Crystal & Symmetry & Case & Theory & Remark & Result & experiment \\
\hline
Mn₂Co₃Pt₄Ni₃ & #10 & - & GGA-PBEsol & - & E_form -0.04 eV per atom & - \\
RbNaLiNiO₂ & #119 & lattice fixed to that of KNaLiNiO₂ & AM05 & - & magnetic moment 0.17 μB per atom & - \\
Ta4Pt5 & I4/mmm & on the lattice of Ta4Co5 & DFT-LDA & - & electronic density of states near the Fermi level (within about 0.2 eV) 0.779 states/eV per atom & - \\
Mg3TiRh4 & P4/mmm & +2.4% uniaxial strain along [001] & PBEsol+DMFT & - & largest local d moment surviving at long times in the paramagnet 0.088 Bohr magnetons; max. instantaneous d moment 1.542 Bohr magnetons; m*/m_band 1.113 & - \\
Zn2LuSbO6 & C2/m & - & AM05 & doubtful: it includes the strain energy of another functional's geometry & E_form -1.93 eV per atom & - \\
Sr₂CoH₅ & #107 & - & r2SCAN meta-GGA & doubtful & CBM effective mass 1.35 m_e & - \\
C₄Te₆ & #14 & - & HSE06+D3(BJ) & - & computed Eg 0.94 eV & - \\
Pd₃Co₂In₂ & #12 & - & GGA-PBEsol & - & average volume per atom 14.9 Å^3/atom & - \\
TaPt₃ & #221 & (110) in-plane biaxial strain of +2% & GGA-PBEsol & - & electronic density of states near the Fermi level (within about 0.2 eV) 1.217 states/eV per atom; mean Fermi velocity ⟨vF⟩ 2.539 10⁵ m/s; E_strain 14.39 meV per atom; mean in-plane stress σ∥ (positive = tensile) 7.768 GPa & - \\
C₁₅Bi₂O₁₅W₃ & #2 & - & rVV10 & - & average volume per atom 17.1 Å^3/atom & volume = 17.61 Å³/atom (diffraction) \\
HfGeSi₄N₈ & #6 & - & GGA-PBEsol & - & CBM effective mass 0.71 m_e & - \\
Cu₇Si₂ & #164 & P = 3 GPa & r2SCAN meta-GGA & - & reflectance (589 nm) 41.04 %; real part of the complex refractive index at 589 nm 2.019; k (589 nm) 2.141; real part of the complex refractive index at 193 nm 1.630; k (193 nm) 1.928 & - \\
GeClF3 & Cmc21 & at 4 GPa & HSE06+D3 & - & lattice parameter a 6.886 angstrom; unit-cell parameter b 9.869 angstrom; lattice parameter c 4.603 angstrom; ρ 3.505 g/cc; mean nearest-neighbour distance 1.766 angstrom; mean bond length between the Ge site and its 3 nearest neighbours 1.698 angstrom & - \\
ScPo & P63/mmc & - & r2SCAN+SOC & - & E_form -0.70 eV per atom & - \\
GeS₂ & #72 & - & HSE06 hybrid DFT & - & computed Eg 3.02 eV & GeS2 (amorphous): optical gap = 3.2 eV (298 K, approximate) \\
C₂₀H₁₆Br₄InS₈Se₈ & #2 & P = 1 GPa & BEEF-vdW & - & electronic density of states near the Fermi level (within about 0.4 eV) 0.067 states/eV per atom & - \\
La₆P₃As₂Bi & #12 & - & BEEF-vdW & doubtful: it includes the strain energy of another functional's geometry & E_form -1.47 eV per atom & - \\
Li₄LuSc₃Te₈ & #12 & - & GGA-PBEsol & - & isotropic aggregate VS 2.323 km/s; Debye temperature from elastic constants 262.1 K & - \\
PtW₂Te₃Se₃ & #146 & - & TM & doubtful: it includes the strain energy of another functional's geometry & E_form -0.02 eV per atom & - \\
C6H4N2Se & P21/c & at 6 GPa & rVV10 & doubtful: two programs disagree under rVV10 & harmonic mean of the directional hole effective masses 3.596 m_e & - \\
S & #154 & P = 1.5 GPa & HSE06+D3 & - & relative volume change -14.06 % & - \\
AgAlTe₂ & #122 & - & r2SCAN meta-GGA & - & computed Eg 1.68 eV & band gap = 2.35 eV (chalcopyrite) \\
BeCdHgTe₃ & #8 & - & MN12-SX & - & computed Eg 1.49 eV & - \\
Ni₂Pd₅ & #12 & - & MACE-MPA-0 (machine-learned potential) & - & bulk modulus B 162 GPa & - \\
1T-PtS₂ & - & +3.38% [11̄00]/[0001] shear strain & DD-PBE0 & - & computed Eg 0.94 eV & unstrained PtS2 (P-3m1): band gap = 0.95 eV (layer-type structure) \\
Ta₃MoN₂ & #156 & (0001) in-plane biaxial strain of +3% & GGA-PBEsol & - & average volume per atom 13.3 Å^3/atom & - \\
Sr₄Rh₂Au₂CN & #139 & - & r2SCAN meta-GGA & - & bulk modulus B 71 GPa & - \\
MnCoNi2B4 & Pm & - & GGA-PBEsol & - & average volume per atom 7.8 Å^3/atom & - \\
Na2LiAg3C6 & R32 & - & r2SCAN meta-GGA & - & harmonic mean of the directional hole effective masses 1.563 m_e & - \\
ScRhNiSn & #119 & lattice fixed to that of ScRhPtSn & LDA (VWN) & doubtful: the average over energy may be far from the value at the Fermi level itself, and can even change the other way & electronic density of states near the Fermi level (within about 0.2 eV) 0.764 states/eV per atom & - \\
MnWB & P4/mbm & - & HISS & - & computed Eg 0.00 eV & - \\
TlRhCrO6 & P312 & - & BLYP & doubtful & electronic density of states near the Fermi level (within about 0.2 eV) 0.495 states/eV per atom; maximum local spin moment 1.335 Bohr magnetons & - \\